DFT results

compound  space group  case  functional  remark  result  experimental value
tetragonal NdCrAsO  P4/nmm  -  DFT (r2SCAN)  -  misfit strain for the best symmetry-preserving match to Fe(001) 0.6 %; minimum matching area on Fe(001) within 2% lattice mismatch 16 Å²; in-plane strain for the best simple symmetry-conserving match to the iron (001) substrate 0.6 %; in-plane strain for the best simple epitaxial match to the iron (001) substrate 0.6 %  -
tetragonal NdCr2AsO  I41/amd  double counting: fixed, kelvin: 600  PBEsol+DMFT at 600 K with a fixed double counting  4f levels left out  magnetic-ion PDOS normalized to the total DOS at the poorer DMFT gap edge (0 when the gap is absent or determined by a wide band) 0.0 %  -
tetragonal Y2Mn2O3Se2  I4/mmm  -  DFT (r2SCAN)  -  formation energy from the elements -2.49 eV per atom  -
trigonal K6MoO3(SO4)F4  P3m1  -  DFT (r2SCAN)  -  volumetric mass density 2.81 g/cm3; decomposition energy ΔEd (compound minus competing phases) 36 meV/atom; E_coh per atom 4.39 eV per atom  -
tetragonal KMnTe2  I-4m2  -  DFT (r2SCAN)  -  misfit strain for the best symmetry-preserving match to Fe(001) 5.1 %; minimum matching area on Fe(001) within 2% lattice mismatch 74 Å²; in-plane strain for the best simple epitaxial match to the iron (001) substrate 5.1 %  -
hexagonal ferric fluoride  P6322  -  r²SCAN+U  -  atomic volume 11.8 Å3/atom  FeF3 (R-3c): volume 12.98 Å³/atom (diffraction)
tetragonal Ba2InO3Br  P4/nmm  -  DFT (r2SCAN)  -  atomic volume 20.2 Å3/atom  -
BaLaO(BO3)  P-421m  -  DFT (r2SCAN)  -  atomic volume 15.7 Å3/atom  -